Simulation summary

At the TPSS level, a two-dimensional structure of monoclinic Br6 Mg2 Sn1 [#12] (2 layers) shows an electron affinity of 3.42 eV.

At the rVV10 level, an arsenic-for-selenium substitution in orthorhombic Mo3 Se2 Te6 W1 [#44] (1 in 4) shows a calculated widest gap near the Fermi level of 0.425 eV and a calculated gap between filled and empty levels of 0.000 eV.

At the vdW-DF-cx level, the monoclinic O5 Ta1 V1(010) surface [#11] (5.6 Å film) shows an ionization energy of 6.72 eV.

According to PBE, a neutral vacancy on the scandium sublattice (next to 3 Se and 3 Te) in a sheet of Bi1 S1 Sc3 Se2 Te3 (20-atom cell, from the pure elements) (remark: doubtful: the cell, or its vacuum, may be too small for this result) has a defect formation energy of 3.97 eV.

At the SevenNet-0+D3(BJ) (machine-learned potential) level, a tin-for-gallium substitution (next to 1 Ga and 3 Se) in rhombohedral ordered GaTe₀.₅Se₀.₅ [#160] (1 in 14) shows a substitution energy of 0.30 eV.

At the mBJ level, PbScAlSnO6 [R3] shows a hole mass (harmonic mean over directions) of 2.109 m_e.

Experimentally, undoped Pb1 Se1 (cubic, Fm-3m) has a band gap of 0.27 eV (300 K). According to HSE06@PBE, a tellurium-for-selenium substitution in orthorhombic Pb1 Se1 [#63] (1 in 12) has a calculated widest gap near the Fermi level of 1.142 eV and a calculated gap between filled and empty levels of 1.142 eV.

According to PET-MAD-S 1.6 (machine-learned potential), a selenium-for-phosphorus substitution in rhombohedral Al1 Ga1 P1 Sb1 [#160] (1 in 7) has a substitution energy of -0.14 eV.

In the lab, Ba1 Mn2 Sb2 (I4/mmm) shows an ordered moment of 3.83 μB (for Mn, at 6 K, by neutron diffraction, on a single crystal). According to PBEsol, tetragonal Ba1 Mn2 Sb2 [#139] (remark: not the ground state) has a density of states within about 0.4 eV of the Fermi level of 0.876 states/eV per atom, a spin polarisation near the Fermi level of -32.90 % and a largest spin moment on one atom of 3.381 μB.

At the r²SCAN+D3(BJ) level, a two-dimensional structure of monoclinic Pt1 S4 Se2 Sn2 [#12] (2 layers) shows a calculated smallest direct gap of 1.584 eV.

At the LDA level, a two-dimensional structure of m-GaTe (2 layers) shows an electron affinity of 3.77 eV.

According to PW91, Cs2S3 [Cmc21] (remark: doubtful: it includes the strain energy of another functional's geometry) has an energy of formation of -0.84 eV/atom.

According to PET-OMat-S (machine-learned potential), the monoclinic Ge1 N4 Si2(010) surface [#11] (6.0 Å film) has a surface energy of 2.33 J/m2.

At the PBE level, the rock-salt AlAs(001) surface [#225] (10.6 Å film) shows a work function of 4.75 eV.

At the PBEsol level, a tungsten-for-niobium substitution (site 1 of 2) in monoclinic ordered Ta₀.₅Nb₀.₅Si₂ [#3] (1 in 6) shows a lattice constant a of 4.750 Å, a lattice constant b of 8.242 Å, a lattice constant c of 6.553 Å, a mean distance from the doped site to its 10 nearest neighbours of 2.672 Å and a change in volume per atom of -0.632 %.

According to r2SCAN, the rock-salt AlN(001) surface (6.1 Å film) (remark: doubtful: it includes the strain energy of another functional's geometry) has a surface energy of 1.60 J/m2.